DFT results

| Formula | Symmetry | experiment | Theory | V/N [Å³ per atom] |
|---|---|---|---|---|
| Y$_{6}$Fe$_{13}$Sb | I4/mcm | - | DFT-r2SCAN | 18.3 |
| Gd$_{3}$Al$_{2}$C$_{2}$N$_{2}$ | R$\bar{3}$m | - | DFT-r2SCAN | 14.1 |
| Lu$_{4}$Ru$_{7}$Ge$_{6}$ | Im$\bar{3}$m | volume = 16.45 Å³/atom (diffraction) | DFT-r2SCAN | 16.4 |
| ThFe$_{12}$ | P6/mmm | - | DFT-r2SCAN | 13.5 |
| xenotime-type lutetium phosphate | - | volume = 11.45 Å³/atom (diffraction) | DFT-r2SCAN | 11.5 |
| LaFeAsN | P4/nmm | - | DFT-r2SCAN | 19.6 |
| Li$_{2}$AlBS$_{4}$ | P2$_{1}$ | - | DFT-PBE | 17.6 |
| MgIn$_{2}$ZrN$_{4}$ | Pmn2$_{1}$ | - | DFT-r2SCAN | 14.8 |
| RbB$_{5}$C | I4/mmm | - | DFT-r2SCAN | 10.4 |
| Eu$_{2}$SiO$_{4}$ (europium orthosilicate) | P2$_{1}$/c | Eu2SiO4 (Pnma): volume = 14.10 Å³/atom (diffraction) | DFT-r2SCAN | 13.8 |
| K$_{2}$MgGeO$_{4}$ | I$\bar{4}$ | - | r2SCAN+U | 15.4 |
| tetragonal Na3PS4 | P-421c | volume = 21.44 Å³/atom (300 K, diffraction) | DFT-r2SCAN | 21.3 |
| Sr$_{3}$Ca$_{3}$P$_{4}$ | R32 | - | LAK | 32.2 |
| RbVN$_{2}$ | I$\bar{4}$2d | - | DFT-PBE | 17.6 |
| NbBr$_{2}$Cl$_{3}$ | P6$_{3}$/mmc | - | optB86b-vdW | 33.4 |
| NbBr$_{4}$ (niobium tetrabromide) | C2/m | volume = 28.93 Å³/atom (298 K, diffraction) | optB86b-vdW | 28.7 |
| Y$_{3}$Cu$_{2}$Al$_{7}$ | R$\bar{3}$m | - | DFT-r2SCAN | 18.3 |
| MnSbF$_{8}$ | P$\bar{1}$ | - | r2SCAN+U+rVV10 | 14.0 |
| K$_{2}$ReN$_{3}$ | Cmcm | - | r2SCAN+rVV10 | 16.4 |
| HgThF$_{6}$ | P2$_{1}$/m | - | DFT-PBEsol | 13.4 |
| OsO$_{3}$ (osmium trioxide) | Pmmm | - | DFT-r2SCAN | 13.5 |
| YCd$_{2}$ | I4/mmm | YCd2 (P-3m1): volume = 24.09 Å³/atom (diffraction) | DFT-r2SCAN | 23.9 |
| CsAuClF | C2/m | - | DFT-HSE06 | 39.1 |
| CsBiO$_{3}$ | P$\bar{3}$1c | - | DFT-r2SCAN | 20.3 |